Compound & Space group & System & Functional & Remark & Result & experiment \\
\hline
half-Heusler HfCoBi & F-43m & - & r²SCAN & - & electron effective mass 1.38 mₑ & - \\
Cs2TlVSe4 & I-42m & -2.25% uniaxial strain along [110], other dimensions held & r²SCANh & - & theoretical energy band gap 2.5 eV & - \\
Ca-Zr-Ga compound CaZrGa & P4/nmm, tetragonal & - & GGA-PBEsol & - & bulk modulus 51 GPa & - \\
MgSiO3 & C2/m, monoclinic & - & rigid-ion Morse (force field) & - & atomic volume 10 A^3/atom & MgSiO3 (Pbca): volume 10.41 Å³/atom (diffraction) \\
TaAlC2 (tantalum aluminum carbide) & P4/mmm, tetragonal & on the lattice of HfAlC2 & r²SCAN & - & lowest ω_opt(Γ) (< 0 if imaginary) -115.4 1/cm & - \\
MgSnTe2 & R-3m & at 2 GPa & SevenNet-0 (machine-learned potential) & without LO-TO splitting & maximum zone-center phonon frequency (no LO-TO splitting) 242 1/cm & - \\
BeZnS2 (beryllium zinc sulfide) & P-4m2, tetragonal & at 1.5 GPa & HSE06+D3(BJ) & - & theoretical smallest direct gap 4.137 eV & - \\
Sr3OS2 & P-3m1 & - & LDA & - & theoretical energy band gap 2.3 eV & - \\